Computed values

* half-Heusler DyNiSb: PET-OMat-S (machine-learned potential) mean atomic volume 21.3 Å^3/atom; vs measured: volume = 20.92 Å³/atom (diffraction)
* gallium niobate (GaNbO4) (P1, #1), ordered P1 structure with 65% unlike-atom pairs: r2SCAN heat of formation -2.55 eV atom⁻¹
* RhCo5 (P-62m, #189): PBEsol B0 241 GPa
* Ga3AlN2As2 (Pm, #6), (001) plane strained biaxially by -1%: PET-OMat-S (machine-learned potential) mean atomic volume 16.5 Å^3/atom
* Sc4ZrFe5 (P4/mmm), at 6 GPa: r2SCAN (remark: doubtful: the run may have ended in a false, metastable or unconverged electronic or spin state) relative volume change -10.30 %
* Cs3AuGe4 (Pmmn, #59): r2SCAN a 7.254 angstrom, b-axis length 13.16 angstrom, lattice constant c 6.159 angstrom, ρ 5.006 g cm⁻³, mean distance to the closest neighbouring atom 2.968 angstrom, minimum distance from Ge to its nearest neighbors 2.546 angstrom; vs measured: a = 7.179, b = 12.993, c = 6.122 Å (diffraction, on the paper's own axes)
* BaFeTeO6 (P312, #149): r2SCAN+SOC magnetization M 0.22 Bohr magnetons per atom
* Mn6O (P-31m, #162), uniaxially strained by -2.25% along [11-20], zero transverse strain: PBEsol DOS within ~0.2 eV of EF 1.135 states/eV per atom, strain energy per atom 7.228 meV per atom, axial stress under uniaxial loading (tensile positive) -10.51 GPa
* C28H14O6 (P21/c): HSE06+D3(BJ) calculated minimum vertical band gap 1.146 eV, hole effective mass (harmonic mean over directions) 2.683 m0
* InFeIr2 (P4/mmm), P4/mmm order with 67% unlike pairs: PBEsol ρ 15.42 g cm⁻³, mean distance to the closest neighbouring atom 2.688 angstrom
* ScCr4C4 (I4/m, #87), uniaxial [110] strain of -0.5%: r2SCAN mean atomic volume 10.2 Å^3/atom
* Ca2NiPdO6 (R-3, #148), ordered R-3 structure with 100% unlike-atom pairs: r2SCAN mean atomic volume 11.9 Å^3/atom
* IrTeBr (P3m1, #156): r2SCAN+rVV10 heat of formation -0.42 eV atom⁻¹
* RuNi2Cu2 (Imm2, #44): MACE-MPA-0 (machine-learned potential) (remark: without LO-TO splitting) highest phonon wavenumber at q = 0 (without LO–TO splitting) 230 cm-1
* Zr3PO (R3c, #161), ordered R3 structure with 100% unlike-atom pairs: PBEsol DOS within ~0.4 eV of EF 0.529 states/eV per atom, configurational energy relative to the ordered R-3 structure containing 25% unlike pairs 42.98 meV per atom
* UIr2Ge2 (I4/mmm, #139), (001) plane strained biaxially by +2%: PBEsol+SOC (remark: not the ground state; doubtful) magnetization M 0.32 Bohr magnetons per atom